First-principles data

Compound, Space group, System, Theory, Remark, Result, experiment
NbW2MoTe8, P3m1, pressurized to 4 GPa, DFT-r2SCAN, -, average DOS within approximately ±0.4 eV of the Fermi level 0.248 states/eV per atom, -
Si2C3, I-4m2, uniaxial [001] strain of -2.4%, DFT-PBEsol, -, theoretical bandgap 1.06 eV, -
VReS4, -, "2D form, both in-plane lattice constants changed by -2%", DFT-PBEsol, -, electron affinity (EA) 4.32 eV, -
La3Tl, Pm-3m, -, DFT-PBE, without LO-TO splitting, highest phonon wavenumber at q = 0 (without LO–TO splitting) 100 cm⁻¹, -
La2BiAlO6, P4/mmm, -, DFT-PBE, -, volume per atom 14.4 Å³ per atom, -
KBiHf2O6, Amm2, (001)-plane biaxial strain: +1.6%, DFT-PBE, -, maximum first-shell bond length around bismuth 2.480 angstrom; strain along the (001) plane normal -1.298 %, -
La2NbVO8, I-4, -, DFT-PBEsol, -, volume per atom 13.6 Å³ per atom, -
SbNbC2, -, "2D form, in-plane uniaxial ε = -2.4%, ⊥ shortest lattice translation", DFT-PBEsol, -, electron effective mass 0.25 mₑ, -
PtCoSi2, Pmc2_1, uniaxial [100] strain of -1.2%, PET-OMat-S (machine-learned potential), -, volume per atom 13.4 Å³ per atom, -
YAlN2, R-3m, -, PET-MAD-S 1.6+D3(BJ) (machine-learned potential), -, lowest optical phonon frequency at Γ (imaginary shown as negative) 184.1 cm⁻¹, -
cubic silver tantalate, -, (001)-plane biaxial strain: -1%, DFT-PBEsol, -, volume per atom 12.2 Å³ per atom, unstrained AgTaO3 (R3c): volume = 12.10 Å³/atom (diffraction)
Nb2SiN, P4/mmm, -, DFT-PBEsol, -, volume per atom 13.8 Å³ per atom, -
SrZrO2Br2, P4mm, -, PBE+rVV10L, -, theoretical min. direct gap 2.112 eV, -
YPbPS, P4/mmm, -, r2SCAN+rVV10, -, volume per atom 24.3 Å³ per atom, -
ordered GaTe0.5Se0.5, -, 2D form, DFT-PBEsol, -, average distance from each atom to its closest neighbor 2.490 angstrom; thickness between the outermost atoms 5.109 angstrom; cell length a 3.906 angstrom; unit-cell parameter b 20.18 angstrom; average nearest-neighbor distance at the 4-coordinate Ga site 2.529 angstrom, -
TaVO5, P2_1/m, -, r2SCAN+rVV10, -, mh* (harmonic average over directions) 2.412 mₑ, -
LaCu2In, Fm-3m, -, DFT (LDA), -, average DOS within approximately ±0.2 eV of the Fermi level 0.378 states/eV per atom; average Fermi velocity 5.402 10⁵ m/s, -
InBAs2, R3m, -, DFT-r2SCAN, -, average DOS within approximately ±0.2 eV of the Fermi level 0.049 states/eV per atom, -
InAuO, Cmme, (001)-plane biaxial strain: -1.5%, DFT-PBE, -, cell length a 6.307 angstrom; unit-cell parameter b 8.343 angstrom; c lattice constant 4.900 angstrom; ρ 8.444 g/cm^3; average distance from each atom to its closest neighbor 2.152 angstrom; min. In–1NN distance 2.390 angstrom, -
SnSi5C6, Pm, (001)-plane biaxial strain: -1.5%, DFT-PBEsol, doubtful, mh* (harmonic average over directions) 0.571 mₑ, -
Hf2ZrNbO8, Pmm2, (010)-plane biaxial strain: +2.4%, MACE-MPA-0 (machine-learned potential), -, elastic strain energy 9.673 meV atom⁻¹; half-trace of the in-plane stress tensor (compression negative) 5.264 GPa, -
BaHgAsF, P4/nmm, -, DFT-r2SCAN, -, ρ 7.658 g/cm^3; average distance from each atom to its closest neighbor 2.742 angstrom; cell length a 4.485 angstrom; average nearest-neighbor distance at the 8-coordinate Hg site 2.996 angstrom, -
Cs2AgCrCl6, P-3m1, -, DFT-HSE06, -, magnetic moment per atom 0.30 μ_B/atom, -
Ni2InSb, Pmma, -, PET-OMat-S (machine-learned potential), -, bulk elastic modulus 104 GPa, -